First-principles data

Q: What does r2SCAN give for delafossite AgInO2 (space group R-3m) (remark: without LO-TO splitting)?
A: The top optical phonon is 612 cm-1.
In the lab, it shows a highest zone-centre phonon of 614 cm⁻¹ (3-layer polytype, powder, Raman).

Task: estimate the HSE06 + spin-orbit coupling result for electrons in Pb7SnTe8 (space group #225).
Answer: Seebeck coefficient at 900 K (doping 1e+18 per cm³) -54 μV/K, Seebeck coefficient at 900 K (doping 1e+19 per cm³) -116 μV/K and Seebeck coefficient at 900 K (doping 1e+20 per cm³) -127 μV/K

Task: estimate the r2SCAN result for Tb4N2Se3 (space group #12) (calculated at 600 K).
Answer: cubic forces at classical thermal displacements percent of harmonic 21, four phonon percent of heat carrying phonons scattering 18 and tunnelling percent of conductivity 6

Task: estimate the r2SCAN+U and HSE06 result for SrNiF5 (space group #15) (remark: has imaginary modes).
Answer: static permittivity 5.2